Calculated properties

| crystal | space group | case | method | remark | result | observed |
|---|---|---|---|---|---|---|
| Co2MnGa | P4/mmm, tetragonal | started as P4/mmm (form 2) | r2SCAN | - | average volume per atom 11.5 Å^3/atom | - |
| Y2Al3 | Cmcm, orthorhombic | on the lattice of Y2Ga3 | HISS | - | theoretical band gap 0.00 eV | - |
| HfMnGaC | P-6m2, hexagonal | - | MACE-MPA-0 (machine-learned potential) | - | frequency of the lowest Γ-point optical mode (negative values denote imaginary frequencies) 61.17 cm⁻¹ | - |
| ordered CoGa0.75Al0.25 | R-3m, rhombohedral | at 4.5 GPa | PBEsol | - | average DOS within approximately ±0.2 eV of the Fermi level 0.622 states/eV per atom | - |
| In2PbFeCl6 | R-3, rhombohedral | - | HSE06 | - | largest local spin magnetic moment μ_spin 3.645 μB | - |
| Pt5SnSb | P4/mmm, tetragonal | - | optPBE-vdW | - | theoretical band gap 0.00 eV | - |
| CaNi5Se6 | C2/m | - | r2SCAN | - | density 6.493 g/cm^3; average nearest-neighbour interatomic distance 2.415 angstrom; length of lattice vector a 6.985 angstrom; unit-cell parameter b 10.14 angstrom; length of lattice vector c 6.365 angstrom; β angle of the conventional unit cell 113.6 deg | - |
| CdAlBSnO6 | R3 | - | r2SCAN | doubtful: it includes the strain energy of another functional's geometry | ΔH_f -2.14 eV atom⁻¹ | - |
| ordered W0.25Mo0.75S1.5Se0.5 | Imm2, orthorhombic | at 1 GPa | HSE06 | - | theoretical min. direct gap 1.518 eV | - |
| MgSnBr6 | P312 | - | r2SCAN | - | average volume per atom 28.3 Å^3/atom | - |
| Nb3AlN2 | P63/mmc, hexagonal | - | PBEsol | - | average DOS within approximately ±0.4 eV of the Fermi level 0.555 states/eV per atom; modulus of rigidity (Hill average) 100.6 GPa; modulus of elasticity (Hill average) 262.1 GPa; c11 326.8 GPa; c12 177.2 GPa; c13 156.9 GPa | - |
| NbMoGa6 | P4/mmm, tetragonal | - | PBEsol | - | bulk modulus 141 GPa | - |
| MgTiO3 | Cmcm | - | rigid-ion Morse (force field) | - | frequency of the lowest Γ-point optical mode (negative values denote imaginary frequencies) 55.92 cm⁻¹ | - |
| CaPtPd2 | P4/mmm | - | PET-OMat-S (machine-learned potential) | - | c44 56.92 GPa; isotropic Poisson ratio (VRH) 0.342; polycrystalline P-wave velocity 3.842 km/s; transverse elastic wave velocity in the polycrystal 1.883 km/s; elastic Debye temperature θ_D 242.3 K | - |
| VO2 | Fmm2 | - | rVV10 | - | average volume per atom 10.7 Å^3/atom | VO2 (P21/c): volume = 9.79 Å³/atom (diffraction) |
| WS2 | - | sheet | r2SCAN | - | electron affinity χ 3.99 eV | - |
| LaY5Sc2O12 | P1, triclinic | at 6 GPa | HSE06 | - | theoretical min. direct gap 6.254 eV; 50th-percentile optical transition energy 10.60 eV | - |
| NpPd2Si2 | I4/mmm, tetragonal | +2.4% biaxial strain in the (110) plane | HSE06 | not the ground state | average volume per atom 17.7 Å^3/atom | - |
| Ni2CuS6 | C2/m, monoclinic | - | LDA | doubtful: it includes the strain energy of another functional's geometry | ΔH_f -0.38 eV atom⁻¹ | - |
| Mg2Y6N | Fm-3m, cubic | - | rMS-RPBEl | - | average volume per atom 27.4 Å^3/atom | - |
| B5Al3PSb7 | Pmm2, orthorhombic | -0.8% uniaxial strain along [100] | WC | - | average DOS within approximately ±0.4 eV of the Fermi level 0.085 states/eV per atom | - |
| BaZnAlGa2 | Imm2, orthorhombic | - | r2SCAN | - | bulk modulus 54 GPa | - |
| Kr | Fm-3m, cubic | - | DD-r²SCANH | - | theoretical band gap 12.07 eV | Kr (solid, Fm-3m): band gap = 11.7 eV (20 K, optical absorption) |
| ordered Sc0.6Al0.4N | I-4m2, tetragonal | - | PET-MAD-S 1.6 (machine-learned potential) | - | modulus of rigidity (Hill average) 64.34 GPa; modulus of elasticity (Hill average) 170.5 GPa; c11 289.9 GPa; c12 58.75 GPa; c13 135.4 GPa; c33 223.1 GPa | - |
| RbCrSe2O8 | P-3 | on the lattice of RbCrS2O8 | PBEsol | - | net magnetization 0.25 Bohr magnetons per atom | - |
| Ir2AgCu3Al2 | R3m, rhombohedral | -1% biaxial strain in the (0001) plane | r2SCAN | - | (0001) out-of-plane strain 0.654 % | - |
| Bi5SbS4Te5 | P3m1, trigonal | +2% biaxial strain in the (0001) plane | r²SCAN+rVV10 | - | theoretical min. direct gap 0.410 eV | - |
| HfPt2Se6 | C2/m | - | r²SCAN+D3(BJ) | - | theoretical min. direct gap 1.093 eV | - |
| SrTiO3 | P4mm | on the lattice of BaTiO3 | LDA | - | theoretical band gap 1.84 eV | unstrained SrTiO3 (perovskite): band gap = 3.2 eV (approximate value) |
| Fe7Sn | I4/mmm, tetragonal | - | r2SCAN | - | ΔH_f 0.04 eV atom⁻¹ | - |
| Sc3RhCo2Ge3 | Amm2, orthorhombic | - | SevenNet-l3i5 (machine-learned potential) | - | bulk modulus 133 GPa | - |
| SrCu2O3 | Pmmn, orthorhombic | -1% uniaxial strain along [001] | PBEsol | - | length of lattice vector a 3.924 angstrom; unit-cell parameter b 11.45 angstrom; length of lattice vector c 3.465 angstrom; density 5.606 g/cm^3; average nearest-neighbour interatomic distance 2.006 angstrom; shortest bond length from Cu to its first coordination sphere 1.884 angstrom | - |